Simulation summary

Task: estimate the DFT (PBEsol) result for HfZrTi2N2 [Amm2].
Answer: cell volume per atom 13.7 Å^3/atom

Task: estimate the DFT (PBE) result for Ta3TiC4 [I4/mmm].
Answer: near-Fermi-level density of states (DOS, window half-width ≈ 0.2 eV) 0.303 states/eV per atom

Q: What does r2SCAN meta-GGA give for B1 tantalum carbide ((001)-plane biaxial strain: +1%, cell clamped out of plane)?
A: The electrical resistivity at 300 K is 23.2 uOhm cm.
Measurements on unstrained TaC (Fm-3m) find a resistivity of 25 μΩ cm (295 K, handbook value).

Q: What does DFT (PBEsol) give for antifluorite sodium oxide (remark: without LO-TO splitting)?
A: The highest optical phonon frequency at Γ is 281 cm⁻¹.